Q: What does r2SCAN give for LiYOSe in R3m, no. 160 (remark: doubtful)?
A: The reciprocal of the direction-averaged inverse hole effective mass is 0.559 m₀.

Task: estimate the HSE06+D3(BJ) result for SiTe in Cmc21, no. 36 (biaxially strained by -2% in the (010) plane).
Answer: calculated lowest direct bandgap 1.098 eV, energy relative to the unstrained structure 7.369 meV/atom and mean in-plane stress σ∥ (positive = tensile) -2.294 GPa

Task: estimate the PBEsol result for NiGaP in F-43m, no. 216.
Answer: enthalpy of formation -0.4 eV atom⁻¹

Q: What does LDA give for InAlSe3 in R3c, no. 161?
A: The cell volume per atom is 22 Å³ per atom.

Task: estimate the LDA (VWN) result for MgAgAl4 in C2/m (+1.6% biaxial strain in the (001) plane).
Answer: DOS within ~0.2 eV of EF 0.374 states/eV per atom

Task: estimate the LDA result for Ti4WGa3 in P4/mmm.
Answer: DOS within ~0.2 eV of EF 0.724 states/eV per atom

Q: What does PET-OMat-S (machine-learned potential) give for Ag4SrSb2 in R-3m (remark: without LO-TO splitting)?
A: The highest phonon wavenumber at q = 0 (without LO–TO splitting) is 134 1/cm.

Task: estimate the r2SCAN result for Sr2MgAl2In in Cm.
Answer: cell volume per atom 28 Å³ per atom

In the lab, unstrained P (Cmce) shows a volume of 19.03 Å³/atom (293 K, diffraction).
Q: What does rev-vdW-DF2 give for P in Amm2 (-2% biaxial strain in the (001) plane)?
A: The cell volume per atom is 20 Å³ per atom.

Task: estimate the SevenNet-0+D3(BJ) (machine-learned potential) result for Li4BaP2 in R-3m, no. 166 (remark: without LO-TO splitting).
Answer: highest phonon wavenumber at q = 0 (without LO–TO splitting) 391 1/cm

Task: estimate the r2SCAN result for Pb2AlNbO6 in P4/mmm, no. 123 (remark: doubtful).
Answer: electron effective mass 0.44 m₀

Q: What does PBEsol give for CrMn2Si in Fm-3m?
A: The DOS within ~0.2 eV of EF is 0.865 states/eV per atom, the avg. Fermi velocity vF is 2.243 10⁵ m/s, the Voigt–Reuss–Hill shear modulus is 125.8 GPa, the Young's modulus (Voigt–Reuss–Hill average) is 329.4 GPa, the elastic stiffness c11 is 436.0 GPa and the elastic stiffness c12 is 213.6 GPa.

Task: estimate the r2SCAN+SOC result for ScPt2In in P4/mmm, no. 123.
Answer: enthalpy of formation -0.9 eV atom⁻¹

Task: estimate the MACE-MPA-0 (machine-learned potential) result for SrAg2Cu in R3m, no. 160.
Answer: lowest optical phonon frequency at Γ (imaginary shown as negative) 57.22 1/cm

Q: What does OFR2 give for SrYAl4 in F-43m, no. 216 (biaxially strained by -0.5% in the (110) plane)?
A: The calculated VBM–CBM gap is 0.0 eV.

Task: estimate the r2SCAN result for In3GaAlN5 in R3m, no. 160.
Answer: calculated lowest direct bandgap 0.478 eV